* tetragonal Ir3Rh5(1 1 0) slab (P4/mmm, no. 123), 5.7 Å thick film: optB88-vdW calculated energy band gap 0.00 eV
* rhombohedral Nb4Rh (R-3m, no. 166): rev-vdW-DF2 calculated energy band gap 0.00 eV
* diindium pentatelluride(II) (C2/c, no. 15): HSE06+D3(BJ) calculated energy band gap 1.07 eV
* Ge2N2O (Cmc21): DFT-HSE06 calculated energy band gap 4.53 eV
* NiSe (P42/mnm): N12-SX calculated energy band gap 0.00 eV
* tetragonal RuZn4(1 1 0) slab (I4/m, no. 87), 4.4 Å thick film: HISS calculated energy band gap 0.00 eV
* rhombohedral CoRhF6(11-20) slab (R-3, no. 148), 7.4 Å thick film: DFT-HSE06 calculated energy band gap 1.72 eV
* tetragonal FeIr2Rh (I-4m2, no. 119): DFT-r2SCAN calculated energy band gap 0.00 eV
* YBiV2O8 (I-4m2), (100) surface, 10.8 Å film: DFT-r2SCAN calculated energy band gap 3.02 eV [measured: bulk Bi0.5Y0.5VO4 (alloy, I41/amd): band gap = 2.7 eV (diffuse reflectance onset)]
* orthorhombic Sn3TeO4Br2 (Amm2, no. 38): B3PW91 calculated energy band gap 2.37 eV
* orthorhombic silver(I) nitrate(0 0 1) slab (P21212, no. 18), 10.2 Å thick film: DFT-HSE06 calculated energy band gap 4.14 eV
* hexagonal Sc3Zr(11-20) slab (P-6m2, no. 187), 4.9 Å thick film: HISS calculated energy band gap 0.00 eV
* CdGa2GeO6 (C2/c), (001) surface, 7.9 Å film: DFT-HSE06 calculated energy band gap 2.63 eV
* trigonal Cr2Al(10-10) slab (P-3m1, no. 164), 3.5 Å thick film: DFT-HSE06 calculated energy band gap 0.00 eV
* Zr4TiIn5 (P4/mmm), (110) surface, 8.7 Å film: DFT-HSE06 calculated energy band gap 0.00 eV
* tetragonal NiPtAl4 (P4/mmm, no. 123): N12-SX calculated energy band gap 0.00 eV
* tetragonal ordered CoIn0.2Al0.8(1 1 0) slab (P4/mmm, no. 123), 4.0 Å thick film: DFT-HSE06 calculated energy band gap 0.00 eV
* monoclinic FePtNi(0 0 1) slab (C2, no. 5), 10.6 Å thick film: HSE03 calculated energy band gap 0.00 eV
* hexagonal PtNi2Cu3(11-20) slab (P-6m2, no. 187), 3.9 Å thick film: DFT-r2SCAN calculated energy band gap 0.00 eV
* tetragonal Na3CoO2(1 0 0) slab (P42/mnm, no. 136), 9.3 Å thick film: HISS calculated energy band gap 2.15 eV
* Y2IrSi2, (100)-oriented film, film thickness ~13 Å, plane indexed on the ordered lattice: DFT-HSE06 calculated energy band gap 0.00 eV
* tetragonal BaCaSb (P4/nmm, no. 129): DFT-r2SCAN calculated energy band gap 0.00 eV
* tetragonal Na4CdHgSn2Se8 (P-42m, no. 111): DFT-HSE06 calculated energy band gap 2.14 eV
* monoclinic Tl2Ga2S3Te (Pm, no. 6): DFT-HSE06 (remark: doubtful: it relaxed to a cell whose proportions differ from the given one's by over 8%) calculated energy band gap 0.97 eV
* trigonal TaCrN(10-10) slab (P31m, no. 157), 8.7 Å thick film: DFT-HSE06 calculated energy band gap 0.00 eV
* CoTi2Ge2 (P4/mbm): DFT-r2SCAN calculated energy band gap 0.00 eV
* LaIrAl3, (100)-oriented film, ~9 Å thick, outermost Al replaced by Ge: DFT-PBEsol calculated energy band gap 0.00 eV
* TiTaWAl (P4mm), (110) surface, 6.9 Å film: DFT-PBEsol calculated energy band gap 0.00 eV
* monoclinic MgRuO4(0 0 1) slab (P2/c, no. 13), 7.6 Å thick film: HSE03 (remark: doubtful) calculated energy band gap 0.71 eV
* tetragonal LaPtRhGe2 (P4/nmm, no. 129): r2SCAN+SOC calculated energy band gap 0.00 eV
* TlInSc2O4 (Cm): DFT-PBEsol calculated energy band gap 1.69 eV
* tetragonal Pd4Te (P-421c, no. 114): HISS calculated energy band gap 0.00 eV